1. orthorhombic NaFeF3 (Cmcm): SevenNet-0 (machine-learned potential) (remark: doubtful: it relaxed to a cell whose proportions differ from the given one's by over 8%) mean atomic volume 12 A^3/atom [measured: volume 11.95 Å³/atom (300 K, diffraction)]
2. Mo4SeTe7 (P3m1), -2.4% biaxial strain in the (0001) plane: rev-vdW-DF2 total energy per atom referenced to zero strain 15.01 meV/atom, average of the two in-plane principal stresses (tension taken as positive) -4.090 GPa
3. monoclinic VWO5 (C2/c): r2SCAN meta-GGA calculated electronic band gap 0.0 eV
4. monoclinic BeP2 (P21/c), external pressure of 2.5 GPa: HSE06 hybrid DFT a 8.099 angstrom, unit-cell parameter b 6.795 angstrom, lattice constant c 6.986 angstrom, theoretical density 2.511 g/cm^3, mean nearest-neighbour (NN) spacing 2.119 angstrom, shortest Be–X distance (X in the first shell) 2.102 angstrom [measured: BeP2 (phase not stated) at ambient pressure: density 2.49 g/cm³]
5. monoclinic CeY3Rh4P4 (C2), biaxially strained by +1% in the (001) plane: r2SCAN meta-GGA mean atomic volume 19 A^3/atom
6. cubic CuAlF4 (P-43m), external pressure of 6 GPa: B3LYP calculated electronic band gap 2.6 eV
7. orthorhombic Zr3V (Cmcm), keeping the Nb3V lattice: r2SCAN meta-GGA mean nearest-neighbour (NN) spacing 2.668 angstrom, mean bond length between the Zr site and its 14 nearest neighbours 3.014 angstrom
8. monoclinic CGeSi3 (C2/m), external pressure of 4 GPa: DFT (PBEsol) distance from Ge to its farthest first-shell neighbor 2.055 angstrom, (V − V_0)/V_0 -3.399 %
9. normal spinel MgAl2O4, uniaxially strained by +1.5% along [111]: DFT (PBEsol) (remark: doubtful: the k-mesh, or the interpolation on it, may be too coarse) energy at which optical absorption first reaches 10 per micrometre 5.732 eV
10. La2PtCuAl4 (Amm2): r2SCAN meta-GGA E_f -0.7 eV atom⁻¹
11. tetragonal PtCo3Al4 (P4/mmm): r2SCAN meta-GGA mean density of states in a window of roughly ±0.2 eV centred on E_F 0.290 states/eV per atom
12. monoclinic Sn2ZnO3 (P21/m): rev-vdW-DF2 calculated E_g (direct) 0.897 eV